Simulation summary

* Co7MnNi2 in P3m1: DFT-PBEsol (remark: doubtful) formation energy 0.01 eV per atom
* Y₃SiN in No. 221: N12 formation energy -0.92 eV per atom
* Ge₄Si₇C in No. 6: SG4 (remark: doubtful: it includes the strain energy of another functional's geometry) formation energy 0.17 eV per atom
* C26H26Br2N2Se3 in P-1: HSE06+D3(BJ) (remark: doubtful: the cell isn't fully relaxed) formation energy 0.00 eV per atom
* SnPtBa in No. 198: DFT-r2SCAN formation energy -0.97 eV per atom
* W2Mo2Se3Te5 in P3m1: rev-vdW-DF2 formation energy -0.30 eV per atom
* AgLa₂LiO₂S₂ in No. 115: DFT-HSE06 formation energy -2.41 eV per atom
* AgTi₂ in No. 139: r2SCAN+rVV10 (remark: doubtful: it includes the strain energy of another functional's geometry) formation energy -0.06 eV per atom [lab value: formation enthalpy -6.901 kJ/mol, or -0.02384 eV/atom (powder, direct synthesis calorimetry)]
* NdSiO in C2/m: DFT-r2SCAN (remark: not the ground state) formation energy -2.28 eV per atom
* Pd₃HfSi₅ in No. 44: DFT-r2SCAN formation energy -0.27 eV per atom
* Ga4AlAs2Sb3 in Imm2: DFT-HSE06 formation energy -0.33 eV per atom
* NiRh₄Sr₂P₃ in No. 115: DFT-PBEsol formation energy -0.79 eV per atom